How well do first-principles methods describe BaCN2 (R-3c)?

Lattice constant c. Calculations give 7.431 Å with HSE06. In the lab it is 7.013 Å (rhombohedral, powder, hexagonal setting, diffraction).

Lattice constant a. Calculations give 15.07 Å with HSE06. Measurements give 15.282 Å (rhombohedral, powder, hexagonal setting, diffraction).